Simulation summary

| Crystal | Space group | Case | Theory | Remark | VBM depth below vacuum [eV] | measured |
|---|---|---|---|---|---|---|
| In2GaP3(100) surface | I-4m2, No. 119 | 6.1 Å film | r2SCAN meta-GGA | - | 5.4 | - |
| InGaS2 | P-3m1, No. 164 | nanosheet, 2 layers | HSE06@PBE | doubtful | 6.8 | - |
| K2S3 | Cmc21 | (100) surface, 7.3 Å film | DFT (PBE) | - | 4.6 | - |
| vacancy-ordered double perovskite Rb2SnBr6 | Fm-3m | (111) surface, 6.1 Å film | HSE06@PBE | - | 7.2 | - |
| tetragonal WO3 | P4/ncc | (100) surface, 7.9 Å film | DFT (PBEsol) | - | 8.6 | - |
| rhombohedral molybdenum(IV) sulfide | - | nanosheet, 2 layers | DFT (PBEsol) | doubtful | 5.5 | MoS2 (2H monolayer, P63/mmc): ionisation energy 6.02 eV (monolayer, UPS) |
| InGaSe2 | Cm | sheet, 2 layers | DFT-LDA | - | 5.6 | - |
| Na2ReI6 | - | nanosheet | DFT (PBEsol) | - | 6.0 | - |